First-principles data

Compound & Space group & Functional & Volume [Å³/atom] & measured \\
\hline
monoclinic Si$_2$As$_{11}$ & P2/m, No. 10 & r2SCAN+rVV10 & 23.6 & - \\
CsCl-type CuBe & - & GGA-PBEsol & 9.4 & volume = 9.82 Å³/atom (diffraction) \\
tetragonal SeO$_2$ & P4$_1$2$_1$2, No. 92 & r2SCAN+rVV10 & 13.9 & SeO2 (P42/mbc): volume = 14.75 Å³/atom (286 K, diffraction) \\
hexagonal Sr$_2$C$_{12}$HF & P$\bar{6}$m2, No. 187 & r²SCAN & 10.7 & - \\
orthorhombic Sr$_2$PbTi$_4$SnO$_{12}$ & Imm2, No. 44 & r²SCAN & 13.2 & - \\
MgGa4Al3 & P4/mmm & GGA-PBEsol & 17.1 & - \\
orthorhombic PaTe$_5$ & Cmcm, No. 63 & r2SCAN+rVV10 & 34.6 & - \\
monoclinic MoRuGe$_4$ & Cm, No. 8 & HSE06 & 15.9 & - \\
rhombohedral Ba$_2$La$_2$MgTi$_3$O$_{12}$ & R$\bar{3}$m, No. 166 & r²SCAN & 12.4 & - \\
orthorhombic ZrTi$_3$N$_4$ & Cmmm, No. 65 & r²SCAN & 10.2 & - \\
trigonal SrSi$_2$ & P$\bar{3}$m1, No. 164 & r2SCAN+rVV10 & 23.2 & SrSi2 (P4332): volume = 23.04 Å³/atom (diffraction) \\
Co3RhSn3Ge3Te6 & R-3 & r²SCAN & 22.9 & - \\
IrRhTaYSb2 & I2_12_12_1, No. 24 & r²SCAN & 21.2 & - \\
trigonal KMg$_2$ScSe$_2$S$_2$ & P$\bar{3}$m1, No. 164 & r²SCAN & 24.7 & - \\
orthorhombic Nb$_2$Mo$_2$C$_3$ & Pmn2$_1$, No. 31 & r²SCAN & 11.8 & - \\
TaNb2Sn & P42/mmc & r²SCAN & 18.6 & - \\
tetragonal BaCu$_2$Ga$_2$ & I4/mmm, No. 139 & r²SCAN & 21.6 & - \\
chalcopyrite AgGaTe$_2$ & - & HSE06 & 30.9 & volume = 29.51 Å³/atom (diffraction) \\
rock-salt LaAs & Fm$\bar{3}$m, No. 225 & r2SCAN+rVV10 & 29.4 & volume = 28.72 Å³/atom (diffraction) \\
orthorhombic Sr$_2$CeO$_4$ & Pbca, No. 61 & r²SCAN & 17.2 & - \\
orthorhombic YIrCu & Imma, No. 74 & MS2 & 16.7 & - \\
tetragonal ZnBeS$_2$ & I$\bar{4}$2d, No. 122 & r2SCAN+rVV10 & 16.6 & - \\
Zn8Si18O41(BO3)2 & C2 & r²SCAN & 13.9 & - \\
tetragonal ScTaO$_4$ & I4$_1$/a, No. 88 & r²SCAN & 10.9 & - \\
HfTaN2 & P63/mmc & r²SCAN & 11.0 & - \\
orthorhombic Na$_3$C$_4$S & Immm, No. 71 & r²SCAN & 15.2 & - \\
HgBS & P-3m1 & r2SCAN+rVV10 & 17.6 & - \\
Sc2O & P42/mnm & r²SCAN & 15.3 & - \\
CuInS2 & Cmmm & r²SCAN & 22.3 & CuInS2 (I-42d): volume = 21.04 Å³/atom (diffraction) \\
hexagonal NiS & - & r²SCAN & 14.0 & volume = 13.60 Å³/atom (diffraction) \\
monoclinic Cs$_5$RbIn$_2$Bi$_2$As$_2$ & Cm, No. 8 & r2SCAN+rVV10 & 43.1 & - \\
orthorhombic LuHf$_3$Be$_4$Ge$_4$ & Fmm2, No. 42 & r²SCAN & 15.1 & - \\